Computed values

PBEsol gives monoclinic Bi₄P₄TeS₅ (P2/m) a density of 6.181 g/cm³, a mean distance to the nearest neighbour of 2.501 Å, a lattice constant a of 7.702 Å, a lattice constant b of 3.237 Å, a lattice constant c of 13.48 Å and a β of the conventional cell of 94.24 °. r2SCAN gives monoclinic In₆PAs₃Sb₂ (Cm) a density of states within about 0.4 eV of the Fermi level of 0.345 states/eV per atom. When Sb2Se3 (orthorhombic, Pbnm setting, Pnma) is measured, the ionisation energy is 5.13 eV ((100) face, XPS valence band edge and secondary electron cut-off). PBE+D3(BJ) gives a two-dimensional structure of orthorhombic antimony selenide (Sb₂Se₃) (Pnma) (3-layer-thick film) an ionization energy of 5.0 eV. r2SCAN predicts that monoclinic Sc₂In₃AlN₆(010) (C2/m) (slab thickness = 4.8 Å) has a surface energy of 2.2 J/m2.